First-principles data

formula & symmetry & system & expt. & method & remark & result \\
\hline
Ca5VO6 & C2/m & -1% uniaxial strain along [010] & - & PBEsol & not the ground state & softest optical mode frequency at q = 0 (negative if unstable) 182.7 cm-1 \\
HfTi2C3 & P3m1, #156 & - & - & PBEsol & - & formation energy -0.17 eV/atom \\
2H-gallium phosphide & - & - & GaP (P63mc): band gap 2.19 eV (nanostructure, film, 10 K, photoluminescence excitation) & DD-RSH-CAM & - & computed band gap 2.22 eV \\
MgLaCu2 & Fm-3m & +3.6% biaxial strain in the (111) plane & - & PBEsol & doubtful & E_strain 10.66 meV/atom \\
Zn2SnSiSbAs3 & P1, #1 & - & - & PBEsol & without LO-TO splitting & top zone-centre optical mode 365 cm-1 \\
Nb2CuAl & I4/mmm & - & - & PET-OMAD-S (machine-learned potential) & doubtful: it relaxed to a cell whose proportions differ from the given one's by over 8% & C11 151.7 GPa; C12 164.9 GPa; C13 113.8 GPa; C33 210.4 GPa; C44 101.5 GPa \\
Ti2GeN & P6_3/mmc, #194 & - & - & PBEsol+DMFT & - & computed band gap 0.00 eV \\
TiRh7 & Fm-3m & - & - & r2SCAN+rVV10 & - & density of states N(E) averaged over approximately E_F ± 0.2 eV 0.828 states/eV per atom \\
yttrium orthovanadate & Cmcm, #63 & - & YVO4 (I41/amd): refractive index 1.97 (at 800 nm) & HSE06+BSE & - & E_b^exc of the direct-exciton ground state 1.730 eV; lowest optically allowed excitonic transition energy 3.336 eV; refractive index at λ = 589 nm from the Bethe–Salpeter equation 1.983 \\
Mg3TaNb2N6 & C2/m, #12 & - & - & PBEsol & - & mean atomic volume 10.3 Å³ per atom \\
NiCu2 & P-3m1 & - & - & SG4 & - & bulk resistivity × MFP, basal plane 6.348 10⁻¹⁶ Ω m²; ρλ along the c-axis 9.739 10⁻¹⁶ Ω m² \\
MgIr2Al3 & P4/mmm, #123 & - & - & MACE-MPA-0 (machine-learned potential) & - & formation energy -0.62 eV/atom \\
AgZn2Ga & R3m, #160 & - & - & LDA & without LO-TO splitting & top zone-centre optical mode 216 cm-1 \\
Ti4AuSiN2 & P-6m2, #187 & - & - & PBEsol+DMFT & - & computed band gap 0.00 eV \\
ScIn & P4/mmm, #123 & - & - & HSE06 & - & density of states N(E) averaged over approximately E_F ± 0.4 eV 0.620 states/eV per atom \\
Mg2CdZnSe4 & P-4m2, #115 & -2% (110) biaxial strain & - & PBEsol & without LO-TO splitting & top zone-centre optical mode 327 cm-1 \\
Cs2Pb2Br3Cl3 & Cm, #8 & - & - & PET-OMat-S (machine-learned potential) & - & mean atomic volume 38.2 Å³ per atom \\
K6B2AsP3 & P1, #1 & - & - & MACE-MPA-0 (machine-learned potential) & - & formation energy -0.40 eV/atom \\
CsSn4Bi3 & P4/mmm, #123 & - & - & HSE06 & - & density of states N(E) averaged over approximately E_F ± 0.2 eV 0.359 states/eV per atom \\
WC-type niobium nitride & - & at a pressure of 2.5 GPa & - & LDA & - & density of states N(E) averaged over approximately E_F ± 0.2 eV 0.129 states/eV per atom \\
RbPbSbBr4Cl2 & C2, #5 & - & - & HSE06 & - & average distance d_avg from Cl to the 2 nearest atoms 2.794 Å; average distance d_avg from Br to the 2 nearest atoms 2.929 Å \\
Cs2KZrOH5 & I4mm & -1% uniaxial strain along [100] & - & GLLB-SC & - & computed lowest direct band-gap energy E_dir 5.009 eV \\
Ti3Ir2Pt & P4/mmm, #123 & +1.2% (001) biaxial strain & - & PET-OMAD-S (machine-learned potential) & without LO-TO splitting & top zone-centre optical mode 293 cm-1 \\
gallium vanadate & I-4, #82 & - & - & r2SCAN & - & formation energy -2.32 eV/atom \\